When RbGeCl$_{3}$ [R3m, No. 160] is calculated with HSE06, the calculated least direct gap is 2.04 eV. In experiments on RbGeCl3 (P21/m), the optical gap is 3.9 eV (powder, UV-visible absorption edge). When Ba2InO3Cl [P4/nmm] is calculated with r2SCAN+rVV10, the density is 5.90 g/cm³, the energy above competing phases is -31 meV/atom and the cohesive energy is 5.08 eV/atom. We ran r2SCAN+rVV10 on ZrGeTe [P4/nmm] (no spin) and found that its energy of formation is -0.92 eV per atom. When Ni$_{20}$Nb$_{3}$B$_{6}$ [Fm-3m, No. 225] is calculated with r²SCAN, the net moment is 0.00 μB per atom. When NiMgY(111) [Cmcm, No. 63] (spin-paired calculation) is calculated with PBE, the work function is 3.54 eV. We ran r²SCAN on BaSrO2 [P4mm] and found that its bulk modulus is 79 GPa, its shear modulus is 43 GPa and its Young's modulus is 110 GPa. When Pt$_{5}$Si [I4/mcm, No. 140] is calculated with r²SCAN, the density is 18.68 g/cm³, the cohesive energy is 5.83 eV/atom and the states at Fermi level is 0.80 per eV per atom. When Bi2HgTe4 [R-3m] is calculated with vdW-DF3-opt2, the net moment is 0.00 μB per atom.